| Compound | Symmetry | Case | Functional | Remark | Result | observed |
|---|---|---|---|---|---|---|
| Tl2InCl3 (thallium indium chloride) | Cmmm, #65 | - | PET-MAD-S 1.6 (machine-learned potential) | - | ΔH_f -1.11 eV/atom | - |
| Sc2Ti2O7 (scandium titanium oxide) | C2/m, #12 | - | GGA-PBEsol | - | calculated E_g (direct) 3.809 eV | - |
| cuprous aluminate | P63/mmc, #194 | fixed CuGaO2 cell | GGA-PBEsol | without LO-TO splitting | top zone-centre optical mode 756 1/cm | unstrained CuAlO2 (delafossite, R-3m): highest zone-centre phonon 767 cm⁻¹ (powder, Raman spectroscopy) |
| MgCdZn4O6 (magnesium cadmium zinc oxide) | P2/m, #10 | -0.8% equibiaxial strain in (001) | GGA-PBE | - | atomic volume 10.6 Å³ per atom | - |
| GeSi13 | Cm, #8 | -3% equibiaxial strain in (001) | Tersoff (force field) | - | ΔE vs. the undeformed cell 19.74 meV/atom; average in-plane normal stress (+ tensile, − compressive) -5.328 GPa | - |
| Fe-Co-Ni compound Fe2CoNi | Cm, #8 | at a pressure of 10 GPa | GGA-PBE | - | atomic volume 10.8 Å³ per atom | - |
| Ni-Ag-In compound Ni3AgIn2 | I4mm, #107 | - | SevenNet-0 (machine-learned potential) | - | G_H 20.12 GPa; E_VRH 56.88 GPa; single-crystal elastic constant C11 139.4 GPa; single-crystal elastic constant C12 81.69 GPa; single-crystal elastic constant C13 99.83 GPa; single-crystal elastic constant C33 145.6 GPa | - |
| Ti3VSi2Ge2 | Pm, #6 | - | r²SCAN | - | cell length a 4.984 Å; unit-cell edge length b 3.659 Å; unit-cell parameter c 6.548 Å; ρ 5.506 g/cc; mean NN distance 2.495 Å; conventional unit cell angle β 90.55 degrees | - |
| YInAl2O6 (yttrium indium aluminum oxide) | R32, #155 | fixed LaYAl2O6 cell | r²SCAN | - | calculated E_g (direct) 2.572 eV | - |
| tantalum nitride | P63mc, #186 | at a pressure of 8 GPa | GGA-PBE | without LO-TO splitting | top zone-centre optical mode 669 1/cm | - |
| monoclinic tungsten(VI) oxide | P21/c, #14 | - | HSE06@PBE | - | calculated E_g (direct) 2.952 eV | smallest direct gap 3.5 eV (direct optical gap, photoelectrochemical) |
| Mg-Ag compound MgAg2 | Fd-3m, #227 | - | PET-MAD-S 1.6 (machine-learned potential) | - | longitudinal sound speed in the polycrystalline material 3.896 km s⁻¹; isotropic aggregate V_S 1.863 km s⁻¹; θ_D from the mean sound velocity 232.1 K | - |
| SnSSe | - | sheet | HSEsol | - | calculated band gap 0.71 eV | - |
| BaNCOCl | P21/m, #11 | - | GGA-PBE | doubtful | harmonic average of the effective mass of holes over crystal directions 1.787 m_e | - |
| InGaN2 | P-4m2 | - | GGA-PBEsol | doubtful: the gap is so narrow that the bands may be inverted | CBM effective mass 0.05 m_e | - |
| Ta-W compound TaW2 | Fmmm, #69 | +2.4% equibiaxial strain in (001) | GGA-PBE | - | atomic volume 17.1 Å³ per atom | - |
| indium antimonide | P-6m2, #187 | - | GGA-PBE | - | density of states within about 0.2 eV of the Fermi energy 0.530 states/eV per atom | - |
| Hg2ClI | I4mm, #107 | - | rev-vdW-DF2 | - | ΔH_f -0.52 eV/atom | - |
| SnZrSrBaO6 | F-43m, #216 | +1.5% uniaxial strain parallel to [001] | GGA-PBEsol | - | atomic volume 14.1 Å³ per atom | - |
| α-bismuth(III) selenide | - | - | DFT-LDA | - | ΔH_f -0.36 eV/atom | formation enthalpy -140.2 kJ/mol, or -0.2906 eV/atom (298 K) |
| Ge3Si5 | Pmm2, #25 | +1% equibiaxial strain in (001) | GGA-PBEsol | - | lowest optical-branch frequency at the BZ center (negative for an imaginary mode) 78.58 1/cm | - |
| wurtzite aluminum antimonide | - | - | DFT-LDA | - | single-crystal elastic constant C13 26.97 GPa; single-crystal elastic constant C33 119.0 GPa; single-crystal elastic constant C44 25.38 GPa; Voigt-Reuss-Hill Poisson ratio ν_VRH 0.265; H_V (empirical estimate) 4.755 GPa; longitudinal sound speed in the polycrystalline material 4.755 km s⁻¹ | AlSb (F-43m): Knoop hardness 4 GPa, longitudinal speed of sound 4.91 km/s; AlSb (zincblende, F-43m): Poisson's ratio 0.33 |
| zinc metasilicate | Cm, #8 | - | PBE+D4 | - | calculated E_g (direct) 1.137 eV | - |
| Ba-Hg compound BaHg | Pm-3m, #221 | - | r²SCAN | - | density of states within about 0.2 eV of the Fermi energy 0.702 states/eV per atom; mean Fermi velocity ⟨v_F⟩ 6.755 10⁵ m/s | - |